Calculations on Ta₄VN₅ in P6̄m2 with DFT-PBEsol yield a formation energy of -1.31 eV per atom.
With DFT-PBEsol, we obtain for Na₂TiO₃ in Imm2 a volume of 11.8 Å³ per atom.
With DFT (r2SCAN), we obtain for LaYCN2O2 in P3m1 (at 15 GPa) a volume of 13.8 Å³ per atom.
Calculations on Rb2SeO2F4 in I4/mmm with MS-PBEl (remark: doubtful) yield a hole mass (harmonic mean over directions) of 8.597 m_e.
With DFT (r2SCAN), we obtain for TiO₂(B) in C2/m (+0.5% uniaxial strain parallel to [001]) a volume of 11.9 Å³ per atom. In the lab, unstrained TiO2 (P42/mnm) shows a volume of 10.39 Å³/atom (300 K, diffraction).
Calculations on Hf₂PtPd in Amm2 with DFT-PBEsol yield a Poisson's ratio (Hill average) of 0.373, a longitudinal speed of sound in a polycrystal of 4.028 km/s, a transverse speed of sound in a polycrystal of 1.812 km/s and an elastic Debye temperature of 231.2 K.
With DFT (r2SCAN), we obtain for C15 Cr₂Zr a formation energy of 0.18 eV per atom.
Calculations on rock-salt CaTe (biaxially strained by -3.6% in the (001) plane) with PBEsol0 yield a computed band gap of 2.63 eV. In the lab, unstrained CaTe (Fm-3m) shows an optical gap of 4.1 eV.
With r2SCAN+rVV10, we obtain for MnCo₅Ni₂ in I4/mmm a formation energy of -0.06 eV per atom.
Calculations on Au₃Zn₂ in I4/mmm with DFT-PBEsol yield a density of states within about 0.2 eV of the Fermi level of 0.251 states/eV per atom.
With mBEEF, we obtain for ZrIrPdAl in F-43m a formation energy of -0.97 eV per atom.
With EAM (force field), we obtain for L12-ordered Au₃Cu ([110], [001] shear strain component = +1.2%) (remark: without LO-TO splitting) a highest zone-center phonon frequency of 173 cm⁻¹.
Calculations on RuIn₂ in Fddd with DFT (LDA) yield a density of states within about 0.2 eV of the Fermi level of 0.124 states/eV per atom.
Calculations on CaF₂ in P4₂/mnm with DFT-PBEsol yield a computed band gap of 6.79 eV. As measured, CaF2 (Fm-3m) has a band gap of 12.5 eV.
With HSE06+D3(BJ), we obtain for SnWS₄ in R3m a formation energy of -0.54 eV per atom.
With r2SCAN+rVV10, we obtain for ZrCo₂In in Immm a net magnetic moment of 0.29 μB per atom.
Calculations on ordered Sr₀.₈Ba₀.₂S in I4/mmm with WC yield a mean electron effective mass of 0.40 electron masses.
Calculations on Y₂PdGa in Amm2 with hybrid DFT (HSE06) yield a formation energy of -0.88 eV per atom.
Calculations on Ru3Ge2 in P-3m1 with hybrid DFT (HSE06) yield a lowest optical phonon at the zone centre (negative if imaginary) of -44.36 cm⁻¹.
With DFT-PBEsol, we obtain for ordered SrLuCuSe₁.₅S₁.₅ in Cm (-1.5% uniaxial strain parallel to [010]) (remark: doubtful) a mean electronic relative permittivity of 7.540 and a long-wavelength refractive index (mean over directions) of 2.746.
Calculations on Y4MnFeZn2C2 in I4/mmm with hybrid DFT (HSE06) yield a computed band gap of 0.00 eV.
Calculations on MnRh2 in C2/m (on the lattice of MnPd2) with DFT-PBEsol yield a net magnetic moment of 1.05 μB per atom.
Calculations on BaPdHgGa in R3m with r2SCAN+SOC yield a computed band gap of 0.00 eV.
Calculations on ordered Sn₀.₅Ge₀.₅ in P3̄m1 (external pressure of 4 GPa) with DFT (r2SCAN) yield a lattice constant a of 4.200 Å, a lattice constant c of 7.094 Å, a density of 5.865 g/cm³, a mean distance to the nearest neighbour of 2.563 Å, a shortest distance from Sn to its first shell of neighbours of 2.602 Å and a longest distance from Sn to its first shell of neighbours of 2.701 Å.